Calculated properties

compound; symmetry; system; measured; functional; remark; cell volume per atom [Å^3/atom]
trigonal CrBr2; P-3m1; at 3 GPa; -; rVV10; -; 24
trigonal ordered Cd0.5Zn0.5O; P3m1; at 10 GPa; -; PBE+U; -; 13
B2 LaMg; Pm-3m; -; volume = 31.05 Å³/atom (diffraction); rSCAN; -; 32
Pt3Se4S2; R3; +2% biaxial strain in the (0001) plane; -; PBE+D3(BJ); -; 19
tetragonal Sr2AgO4; I4/mmm; -; -; PET-OMat-S (machine-learned potential); -; 15
tetragonal B2PN; P-4m2; -1.6% biaxial strain in the (001) plane; -; PET-OMat-S (machine-learned potential); -; 9
trigonal ZnS; P3m1; -1% biaxial strain in the (0001) plane; unstrained ZnS (10-layer polytype, P63mc): volume = 19.76 Å³/atom (diffraction); Stillinger-Weber (force field); -; 20
rhombohedral LiMnPO4; R-3; -; LiMnPO4 (Pnma): volume = 10.81 Å³/atom (diffraction); MACE-MPA-0 (machine-learned potential); not the ground state; 12
rhombohedral Cs2HfCl3I3; R3m; -; -; PBE; -; 43
tetragonal TiNiGe; P4/nmm; -; -; MACE-MPA-0 (machine-learned potential); -; 14
tetragonal KScTi2O6; P4/mmm; -; -; r2SCAN; -; 11
fluorite IrO2; Fm-3m; -; IrO2 (P42/mnm): volume = 10.68 Å³/atom (diffraction); r2SCAN; -; 10